[hybrid DFT (HSE06)] ZnNdAsO [P4/nmm, #129] (remark: 4f levels left out): computed band gap = 1.61 eV [observed: band gap 1.9 eV (optical)]
[r2SCAN+rVV10] CNSOF5 [P-1, #2]: depth of the self-trapped hole's level = 1.43 eV, hole self-trapping energy = 0.633 eV
[hybrid DFT (HSE06)] Hg7PtAs16 [P-1, #2]: computed band gap = 0.00 eV
[hybrid DFT (HSE06)] Cu16Zn8Sn7ReS32 [I-4]: computed band gap = 0.95 eV
[hybrid DFT (HSE06)] V6TaBiSr4O22 [P1, #1]: computed band gap = 1.66 eV
[r2SCAN+rVV10] LaSF [P4/nmm]: shear modulus = 49 GPa, Young's modulus = 127 GPa
[r2SCAN+rVV10] lanthanum sulfide (La2S3) [Pnma, #62]: net magnetic moment = 0.00 μB per atom
[r2SCAN+rVV10] CrSiSe3 [R-3]: volume = 22.1 Å³ per atom
[r2SCAN+rVV10] ScSbSe3 [Pnma], neutral Sb vacancy, Sb-rich: formation energy = 2.45 eV
[r2SCAN+rVV10] InCl3 [P63/mmc]: net magnetic moment = 0.00 μB per atom
[r2SCANh] La12Sb3PO28 [C2/m, #12]: computed band gap = 4.10 eV
[r2SCANh] AuCdCsS2 [Cmme, #67]: computed least direct gap = 3.50 eV, density = 5.85 g/cm³, energy above competing phases = -12 meV/atom
[DFT (r2SCAN)] Zn8Ni4Ho [I4/mmm, #139]: mean energy of a set of vacancies = 1.13 eV
[r2SCAN+U] fresnoite-type V3Rb2O8: bulk modulus = 42 GPa
[DFT (r2SCAN)] Ti3HfC4 [Pm-3m, #221]: volume = 10.8 Å³ per atom
[DFT (r2SCAN)] Be2CaN2 [P-3m1, #164]: volume = 9.1 Å³ per atom [observed: Be2CaN2 (I4/mcm): volume 10.64 Å³/atom (diffraction)]